Calculated properties

formula; space group; system; theory; remark; result; expt.
AlCo2Ni; P-6m2, hexagonal; -; RPBE; doubtful: it includes the strain energy of another functional's geometry; ΔE_f -0.04 eV/atom; -
GeSi; P3m1, trigonal; -; GGA-PBEsol; without LO-TO splitting; ω_max(Γ) 481 cm^-1; Si0.5Ge0.5 (diamond-type random alloy, Fd-3m): highest zone-centre phonon = 490 cm⁻¹ (film, 300 K, Raman scattering)
AsBGaSb; P3m1, trigonal; -; MACE-MPA-0 (machine-learned potential); -; mean atomic volume 20.2 A^3/atom; -
Au3CdPb; P3m1, trigonal; ε_[11-20] = -1.5%, uniaxial; GGA-PBEsol; -; "N(E) within ~0.2 eV of E_F 0.291 states/eV per atom; energy relative to the unstrained structure 0.136 meV atom⁻¹; uniaxial stress σ (positive in tension) -0.093 GPa"; -
SrCaAl2O6; P4/mmm; at 6 GPa; GGA-PBE; -; "unit cell dimension a 5.306 Å; unit-cell parameter c 3.744 Å; crystal density 4.374 g cm⁻³; mean distance to the closest neighbouring atom 2.028 Å; shortest Ca–X distance (X in the first shell) 2.630 Å; largest Ca–ligand distance in the first coordination shell 2.653 Å"; -
Ag3Au3Sn2; Amm2, orthorhombic; -1.2% (001) biaxial strain; GGA-PBE; -; "largest Au–ligand distance in the first coordination shell 3.079 Å; relative change in the (001) interplanar spacing 1.528 %"; -
bcc W; -; -; GGA-PBEsol; -; "N(E) within ~0.2 eV of E_F 0.449 states/eV per atom; average Fermi velocity 8.231 10⁵ m/s; G_Hill 158.0 GPa; Young's modulus (Voigt–Reuss–Hill average) 407.9 GPa; elastic stiffness coefficient c11 546.4 GPa; elastic stiffness coefficient c12 215.4 GPa"; shear modulus = 160 GPa (isotropic-solid value), Young's modulus = 406 GPa (wire), C11 = 523.27 GPa (bcc, single crystal, 300 K, adiabatic), C12 = 206 GPa (single crystal)
Cd2Zn3S4Se; R3m; -; GGA-PBE; -; directionally averaged hole effective mass (harmonic mean) 0.371 m_e; -